With BLYP, we obtain for NbTaRuC (P6̄m2) a N(E) within ~0.2 eV of E_F of 0.625 states/eV per atom.
With DFT (LDA), we obtain for magnesite (MgCO₃) (R3̄c) ((101̄0) biaxial strain, ε_∥ = +1.6%, ε_⊥ = 0) an E_strain of 3.981 meV/atom and a mean biaxial stress (tension positive) of 4.123 GPa.
With CHGNet 0.3.0 (machine-learned potential), we obtain for cubic Li₃Sb (+5.4% [001]/[110] shear strain) an E_strain of 2.468 meV/atom and a shear stress τ of 0.892 GPa.
With PBE+D3(BJ), we obtain for cubic BaF₂ (at a pressure of 6 GPa) a calculated band gap of 7.09 eV. Experimentally, BaF2 (Fm-3m) at ambient pressure has a band gap of 10.6 eV (probably a direct gap, at 298 K, by two-photon absorption).